First-principles data

formula, symmetry, system, method, remark, result, experiment
WPBr, R3m, "sheet, 1 layer", PBE+D3(BJ), doubtful, IP 6.0 eV, -
PtPdSi2, Pmn21, -, r2SCAN, -, "near-Fermi-level density of states (DOS, window half-width ≈ 0.2 eV) 0.252 states/eV per atom", -
In6N5P, P3m1, -, r2SCAN, -, lattice parameter a 3.634 Å; length of lattice vector c 17.90 Å, -
Sb4Se3S3, P2/m, -, r2SCAN+rVV10, -, E_form -0.3 eV atom⁻¹, -
Ir3Ni2PtCu3, P31m, -, PET-OMat-S (machine-learned potential), -, shear modulus (VRH average) 94.37 GPa; Hill Young's modulus E_H 247.2 GPa; highest phonon frequency at q = 0 for the cell used in the calculation 236.7 cm-1; formation energy referenced to the P3m1 phases of IrNiCu and IrPtCu -18.05 meV per atom; ν_H 0.310; isotropic aggregate V_P 4.759 km/s, -
LaScSi, I4/mmm, -, PBE, -, E_form -0.6 eV atom⁻¹, -
GeBi2Sb2Te7, P3m1, "neutral missing Bi atom (site 1 of 2), pure-element reservoirs, 48-atom supercell", LDA, doubtful: it includes the strain energy of another functional's geometry, E_f 2.9 eV, -
FeCo, -, "(110) film, about 10 Å thick, with Ti for the outermost Co", r2SCAN, doubtful, theoretical electronic band gap 0.0 eV, -
CsRbSnI6, F-43m, "Ga substitutional on Sn, 1 out of 4", PBEsol, -, lattice parameter a 11.43 Å; average distance from the dopant site to its 6 nearest neighbors 2.775 Å; relative variation of the volume per atom -1.863 %, -
MnSe2, Pa-3, "(001) surface, 8.7 Å film", MACE-MPA-0 (machine-learned potential), not the ground state, surface energy γ 0.3 J/m², -
β-Ga2O3, -, "(100) surface plane, 11.9 Å thick film", RPBE, doubtful: it includes the strain energy of another functional's geometry, surface energy γ 0.3 J/m², -
In3Al3SbP2As3, P31m, -, PBEsol, -, volume 25 A^3/atom, -
Ba3CaF4Cl4, I4mm, "neutral Ba vacancy (site 1 of 2), 24-atom cell", r2SCAN, -, theoretical largest eigenvalue gap in the neighborhood of the Fermi level 3.118 eV; theoretical energy separation between the highest filled and lowest empty states 2.562 eV, -
fluorite-type NiSi2, -, "(111) surface plane, 6.3 Å thick film", PBE, -, surface energy γ 1.0 J/m², -
Pd3PtHg2Te6, C2/m, -, PW91, -, volume 26 A^3/atom, -
zinc-blende AlSb, -, "(110) surface plane, 11.0 Å thick film", PBE, -, IP 4.8 eV, ionisation energy 5.22 eV ((110) face)